CuAu-ordered CuInS2 (space group P-4m2), Mn substituting for Cu, 1 in 8 by HSE06 (remark: doubtful: the moment doesn't fit the electron count, so bands are partly filled on this k-mesh) -> calculated widest gap in the density of states around EF 0.981 eV, calculated HOMO-LUMO energy gap ΔEHL 0.000 eV, total magnetic moment per cell 4.75 Bohr magnetons, maximum atom-resolved spin moment 4.433 Bohr magnetons; vs experiment: undoped CuInS2 (I-42d): band gap = 1.55 eV (bulk)
tetragonal CaPd₂GeSi (space group P4/nmm), neutral Ge on the Pd site (4-fold site), 40-atom cell by PBEsol -> electronic density of states near the Fermi level (within about 0.4 eV) 0.433 states/eV per atom
monoclinic Zn₂V₃O₈ (space group C2/m) by rMS-RPBEl -> calculated widest gap in the density of states around EF 0.537 eV, calculated HOMO-LUMO energy gap ΔEHL 0.000 eV
CrB-type scandium monosilicide (space group Cmcm) by r²SCAN -> a-axis length 3.995 Å, b-axis length 9.893 Å, unit-cell parameter c 3.660 Å, D_calc 3.354 g cm⁻³, mean nearest-neighbor separation 2.599 Å, minimum atomic pair distance r_min 2.428 Å; vs experiment: a = 3.988, b = 9.882, c = 3.659 Å (powder, experimental cell quoted from ICSD 42946, on the paper's own axes), density = 3.363 g/cm³ (X-ray)
orthorhombic Co₃IrAl₂Ga₂ (space group Pmmm) by PBEsol -> formation energy per atom -0.50 eV/atom
monoclinic Hf₄S₂Se₅Te (space group Pm), substitutional Br impurity at the Se site (site 5 of 5), 1 in 10 by rVV10 (remark: doubtful) -> total magnetic moment per cell 0.151 Bohr magnetons, maximum atom-resolved spin moment 0.028 Bohr magnetons
tetragonal Zr₂InGa₂ (space group P4/mbm) by HSE06 -> formation energy per atom -0.57 eV/atom
V₂GaC MAX phase, substitutional Au impurity at the vanadium site, 1 in 16 by r²SCAN -> electronic density of states near the Fermi level (within about 0.4 eV) 0.593 states/eV per atom
tetragonal Pd₁₂Sn₃Bi (space group P4/mmm), neutral Pd self-interstitial, 32-atom cell, from the pure elements by TM (remark: doubtful: it includes the strain energy of another functional's geometry) -> ΔEf 4.10 eV
Ba5Sr4 (space group I4/mmm), (100) surface, 14.3 Å film by PBEsol -> electronic density of states near the Fermi level (within about 0.2 eV) 1.460 states/eV per atom
1T-vanadium disulfide, substitutional Cl impurity at the S site, 1 in 18 by r²SCAN+D3(BJ) -> electronic density of states near the Fermi level (within about 0.4 eV) 0.477 states/eV per atom, spin polarization around the Fermi energy 60.67 %, total magnetic moment per cell 9.84 Bohr magnetons, maximum atom-resolved spin moment 1.325 Bohr magnetons
monoclinic Ca₂Cr₃O₈ (space group C2/m) by PBEsol -> electronic density of states near the Fermi level (within about 0.4 eV) 0.445 states/eV per atom, spin polarization around the Fermi energy 99.97 %, maximum atom-resolved spin moment 1.865 Bohr magnetons
tetragonal NbRh₂Al₃(110) (space group P4/mmm), 10.4 Å film by HSE06 -> calculated band gap 0.00 eV
Ir4Zn3Si (space group I4/mmm), In substituting for Zn (14-fold site), 1 in 12 by vdW-DF-cx (remark: doubtful: it includes the strain energy of another functional's geometry) -> substitution energy E_sub 0.47 eV
tetragonal InSn₃Se₄ (space group P4/mmm) by LDA -> electronic density of states near the Fermi level (within about 0.2 eV) 0.214 states/eV per atom
orthorhombic Co₂Ni₂GeSi₃ (space group Fmm2) by HISS -> calculated band gap 0.00 eV